{"formula": "Nb₅Se₄", "sg": "I4/m", "case": "fixed Hf₅Se₄ cell", "xc": "HSE", "computed bandgap [eV]": 0.0, "experiment": "unstrained Nb5Se4 (I4/m): band gap = 0 eV (a metal, no gap)"}
{"formula": "YTiPt₆", "sg": "P4/mmm", "case": "+1.12% [110]/[001] shear strain", "xc": "HSE", "computed bandgap [eV]": 0.0}
{"formula": "Ti3Pt2NiSi3", "sg": "P3m1", "case": "+2% uniaxial strain along [11-20], other dimensions held", "xc": "B3PW91", "computed bandgap [eV]": 1.7}
{"formula": "Ba₄Sn₂Sb₅", "sg": "P2/m", "case": "fixed Ba₄Sn₂Bi₅ cell", "xc": "GGA-PBEsol", "computed bandgap [eV]": 0.0}
{"formula": "Cd₃Hg₃Se₅Te", "sg": "C2/m", "case": "fixed Zn₃Hg₃Se₅Te cell", "xc": "BLYP", "computed bandgap [eV]": 0.0}
{"formula": "Sb₄TeSe₃Cl₄", "sg": "P3m1", "xc": "TPSSh", "computed bandgap [eV]": 1.6}
{"formula": "Pb₇S₃Se₃Te", "sg": "R3m", "case": "(0001) biaxial strain, ε = +2%", "xc": "HSE", "computed bandgap [eV]": 0.7}
{"formula": "BaLaFeSnO₆", "sg": "Pc", "xc": "r2SCAN+rVV10", "remark": "not the ground state", "computed bandgap [eV]": 1.5}
{"formula": "AuCuSnTe₃", "sg": "P2₁/m", "case": "fixed AgCuSnTe₃ cell", "xc": "SOGGA", "computed bandgap [eV]": 0.0}
{"formula": "Ti₂Nb₂RuAl₇", "sg": "Imm2", "xc": "GGA-PBEsol", "computed bandgap [eV]": 0.0}
{"formula": "MnCo₃Pt₂Ni₂", "sg": "P4̄m2", "case": "at 4 GPa", "xc": "r2SCAN+rVV10", "computed bandgap [eV]": 0.0}
{"formula": "TaCr₃Al₂C₂", "sg": "P3m1", "xc": "HSEsol+SOC", "computed bandgap [eV]": 0.0}
{"formula": "ZnSnO3", "sg": "R32", "case": "on the lattice of ZnPbO3", "xc": "rMS-RPBEl", "computed bandgap [eV]": 0.9, "experiment": "unstrained ZnSnO3 (R-3): band gap = 3.7 eV (powder, optical absorption)"}
{"formula": "Co₂PdCu₂", "sg": "C2/m", "case": "up-up-down spin configuration", "xc": "GGA-PBEsol", "computed bandgap [eV]": 0.0}
{"formula": "Cd₃HgZn₆S₁₀", "sg": "Pm", "xc": "revPBE0", "computed bandgap [eV]": 3.0}
{"formula": "GdLiS₂", "sg": "R3̄m", "xc": "HSE", "computed bandgap [eV]": 2.3}